{"formula": "cubic CuCoIrW", "sg": "F-43m", "xc": "LDA", "net spin moment [μB per atom]": 0.23}
{"formula": "NiPt3O8", "sg": "P-3m1", "case": "+0.75% biaxial strain in the (0001) plane", "xc": "HSE06", "calculated E_gap [eV]": 1.98}
{"formula": "monoclinic NiPtSi₂", "sg": "Pm", "case": "under biaxial strain of +1.6% in the (001) plane", "xc": "PBEsol", "density of states N(E) averaged over approximately EF ± 0.4 eV [states/eV per atom]": 0.273, "energy relative to the unstrained structure [meV atom⁻¹]": 5.888, "average in-plane stress (σxx + σyy)/2 (tensile > 0) [GPa]": 4.390}
{"formula": "monoclinic C₈H₄N₂S₂", "sg": "P2₁/c", "case": "at 4.5 GPa", "xc": "HSE06+D3", "maximum first-shell bond length around hydrogen [Å]": 1.079, "(V − V0)/V0 [%]": -19.07}
{"formula": "orthorhombic ZnTa₃N", "sg": "Cmcm", "case": "at 6 GPa", "xc": "r2SCAN+SOC", "density of states N(E) averaged over approximately EF ± 0.2 eV [states/eV per atom]": 0.314}
{"formula": "Ir2Cu4Al", "sg": "C2/m", "xc": "PBEsol", "ρ_calc [g/cm^3]": 12.48, "average nearest-neighbor distance [Å]": 2.497, "cell length a [Å]": 10.83, "unit-cell edge length b [Å]": 2.728, "c-axis lattice parameter [Å]": 6.412, "conventional-cell β [°]": 110.9}
{"formula": "rhombohedral La₃SO₃", "sg": "R-3", "xc": "r2SCAN", "cell length a [Å]": 7.008, "c-axis lattice parameter [Å]": 20.76, "ρ_calc [g/cm^3]": 5.604, "average nearest-neighbor distance [Å]": 2.500}
{"formula": "orthorhombic Y₄CaSrO₈", "sg": "Amm2", "xc": "mTASK", "calculated min. direct gap [eV]": 5.140}
{"formula": "tetragonal FeIr₈", "sg": "I4/mmm", "xc": "PET-OMat-S (machine-learned potential)", "shear modulus (VRH average) [GPa]": 205.8, "modulus of elasticity (Hill average) [GPa]": 487.6, "elastic tensor component C11 [GPa]": 565.2, "elastic tensor component C12 [GPa]": 63.89, "elastic tensor component C13 [GPa]": 150.5, "elastic tensor component C33 [GPa]": 458.8}
{"formula": "RbCrSe2", "sg": "C2/c", "xc": "r2SCAN", "maximum site-projected spin moment [Bohr magnetons]": 2.704}
{"formula": "infinite-layer CuSrO₂", "case": "under biaxial strain of -3.6% in the (100) plane", "xc": "PBEsol", "calculated E_gap [eV]": 0.00, "measured": "unstrained CuSrO2 (Cmcm): band gap = 1.42 eV (single crystal, 300 K, polarized absorption)"}
{"formula": "orthorhombic Al₃Cu₂NiZrSc₂", "sg": "Amm2", "case": "under biaxial strain of +2.25% in the (100) plane", "xc": "LDA", "calculated E_gap [eV]": 0.00}
{"formula": "tetragonal Sn₂Au₂Y", "sg": "P4/nmm", "xc": "HSE06", "density of states N(E) averaged over approximately EF ± 0.2 eV [states/eV per atom]": 0.256}
{"formula": "Ag3AuIn8", "sg": "I4/m", "xc": "LDA", "remark": "doubtful: it includes the strain energy of another functional's geometry", "enthalpy of formation [eV atom⁻¹]": -0.08}
{"formula": "rhombohedral BiTaK₂Se₆", "sg": "R3", "xc": "PET-OMat-S (machine-learned potential)", "lowest zone-center optical phonon frequency (negative if imaginary) [cm^-1]": -42.18}
{"formula": "monoclinic SnFe₅", "sg": "C2/m", "case": "ferromagnetic order", "xc": "HSE06", "calculated E_gap [eV]": 0.00}
{"formula": "cubic In₄Ni", "sg": "Im-3m", "xc": "PBEsol+SOC", "remark": "doubtful", "density of states N(E) averaged over approximately EF ± 0.2 eV [states/eV per atom]": 0.563}
{"formula": "tetragonal GaCuDy₂", "sg": "P4/mmm", "case": "-1.5% axial strain in the [001] direction", "xc": "PBEsol+SOC", "remark": "not the ground state", "density of states N(E) averaged over approximately EF ± 0.2 eV [states/eV per atom]": 3.997, "maximum site-projected spin moment [Bohr magnetons]": 4.508, "magnitude of the largest atomic orbital magnetic moment [Bohr magnetons]": 3.245}
{"formula": "tetragonal GaZnRu₂", "sg": "I4/mmm", "case": "at the lattice parameters of Fe₂ZnGa", "xc": "HISS", "density of states N(E) averaged over approximately EF ± 0.4 eV [states/eV per atom]": 0.560}
{"formula": "HfGe2", "sg": "Cmcm", "case": "+1.5% uniaxial strain along [100]", "xc": "r2SCAN", "calculated E_gap [eV]": 0.00, "measured": "unstrained HfGe2 (Cmcm): band gap = 0 eV (a metal, no gap)"}
{"formula": "monoclinic CrGeF₄", "sg": "C2/c", "case": "at 3 GPa", "xc": "BEEF-vdW", "net spin moment [μB per atom]": 0.67}
{"formula": "monoclinic C₁₂H₈AuN₅O₃", "sg": "C2", "case": "under biaxial strain of +0.75% in the (001) plane", "xc": "rVV10", "remark": "doubtful", "harmonic average of the effective mass of holes over crystal directions [m_0]": 2.500}
{"formula": "trigonal Hf₂CN₄", "sg": "P-3m1", "case": "(0001) in-plane biaxial strain of +3%, no out-of-plane cell relaxation", "xc": "HSE06+BSE", "lowest direct exciton binding energy [eV]": 0.352, "refractive index at 589 nm including excitonic effects": 2.540}
{"formula": "triclinic C₁₆H₈F₆O₆S₂", "sg": "P-1", "case": "at 1.5 GPa", "xc": "PET-OMAD-S+D3(BJ) (machine-learned potential)", "mean atomic volume [Å3/atom]": 10.1, "measured": "C16H8F6O6S2 (P-1) at ambient pressure: volume = 11.34 Å³/atom (100 K, diffraction)"}